Computed values

When In6N4PAs [P3m1] (biaxial ε∥ = -2%, (0001) plane) is calculated with r2SCAN, the strain normal to the (0001) plane is 1.360 %.

When UPtSb [P6_3/mmc] is calculated with HSE06 (remark: doubtful: this method may have relaxed the cell to another structure than the given one), the density of states within about 0.2 eV of the Fermi level is 0.638 states/eV per atom.

When BiTlSeTe [P-6m2] is calculated with LDA, the formation energy is -0.31 eV/atom.

We ran r2SCAN on TaNO [C2/m] (+1.5% shear strain between [100] and [010]) and found that its calculated band gap is 2.61 eV. In experiments on unstrained TaNO (C2/m), the band gap is 2.03 eV (powder, optical).